DFT results

vdW-DF2 predicts that Mo_Ti (site 1 of 7) in Ti13Nb3 (Amm2) (on 1 of 26 sublattice sites) (remark: doubtful: it includes the strain energy of another functional's geometry) has an energy of substitution of -0.22 eV.
DFT (PBEsol) gives MgCeSn2 (I-42m) an electronic density of states near the Fermi level (within about 0.4 eV) of 2.338 states/eV per atom, a spin polarization ratio near the Fermi energy of 57.96 % and a largest on-site spin moment of 0.717 μB.
PET-OMat-S (machine-learned potential) gives CaMn2NP (Cmcm) a lowest q = 0 optical phonon frequency ν_opt (minus sign if imaginary) of 166.0 cm-1.
DFT (PBEsol) predicts that the (110) surface of Zr2Ti2CrN5 (I4/mmm) (film 6.6 angstroms in thickness) has a computed band-gap energy of 0.00 eV.
DFT (PBEsol) gives V2Ru2Ga (Cmcm) a K0 of 245 GPa.
hybrid DFT (HSE06) predicts that Ni substituting for Ta in Ba2BiTaO6 (R-3) (1 in 4) has a computed maximum gap around the Fermi energy of 1.227 eV and a computed HOMO-LUMO energy gap ΔEHL of 0.000 eV. As measured, Ba2BiTaO6 (R-3) has a band gap of 3.2 eV (film, 40 nm, optical absorption).
DFT (r2SCAN) gives Zr10Ga2Cd3In (Fmm2) a volume per atom of 21.5 Å^3/atom.
hybrid DFT (HSE06) predicts that SrRhSn (P4/nmm) has an electronic density of states near the Fermi level (within about 0.2 eV) of 0.499 states/eV per atom.
TM predicts that Ta4Pt (I4/m) has an electronic density of states near the Fermi level (within about 0.2 eV) of 0.740 states/eV per atom.
DFT (r2SCAN) predicts that the (110) surface of HfTi3Cu2 (P4mm) (8.4 Å film) has a specific surface energy of 2.12 J m-2.
DFT (r2SCAN) gives Ge substituting for As in Sc2Pt8As (P4/mmm) (1 in 4) an a-axis lattice constant of 3.982 Å, a lattice parameter c of 11.12 Å, a ⟨dNN⟩ (dopant site, 8-fold coordination) of 2.530 Å and a volumetric strain based on volume per atom of -0.096 %.
hybrid DFT (HSE06) predicts that the (010) surface of ordered In0.75Ga0.25P0.25Sb0.75 (Cm) (film 6.6 angstroms in thickness) (remark: doubtful: it includes the strain energy of another functional's geometry) has a specific surface energy of 0.49 J m-2.
r2SCAN-L predicts that ordered Hf1.5Zr1.5CP (Cm) has an electronic density of states near the Fermi level (within about 0.4 eV) of 0.405 states/eV per atom.
DFT (PBEsol) predicts that ordered BaMg0.5Cd0.5 (P4/mmm) has a K0 of 20 GPa.
HSE06+D3 predicts that NaH3O2 (Pbca) has an electron band mass of 0.49 m0.
PET-OMat-S (machine-learned potential) gives Nb8Ni (I4/mmm) a K0 of 179 GPa.
DFT (r2SCAN) gives the (10-10) surface of Tl2ZrF6 (P-3m1) (10.5 Å film) an electron affinity of 1.85 eV.
DFT (PBEsol) gives Sc5HfZn6 (Cmmm) a lowest q = 0 optical phonon frequency ν_opt (minus sign if imaginary) of 54.70 cm-1.
MACE-MPA-0 (machine-learned potential) gives Zr3PdHg4 (I4/mmm) a volume per atom of 20.8 Å^3/atom.
DFT (PBEsol) gives Vac_Al^{0} in half-Heusler LiAlSi (48-atom cell, chemical potentials of the pure elements) a formation energy E_f of 2.71 eV.
DFT (PBEsol) gives BaSF (C2/m) a volume per atom of 21.9 Å^3/atom. Experiment gives BaSF (C2/m) a volume of 22.68 Å³/atom (293 K, diffraction).
DFT (LDA) gives the (100) surface of AgPS (Pnma) (film 17.7 angstroms in thickness) an electronic density of states near the Fermi level (within about 0.2 eV) of 0.066 states/eV per atom.
DFT (PBEsol) gives PuWC2 (Pnma) an electronic density of states near the Fermi level (within about 0.4 eV) of 1.313 states/eV per atom.
DFT (PBEsol) gives Ta2NbVO10 (Pm) a ΔHf of -2.61 eV/atom.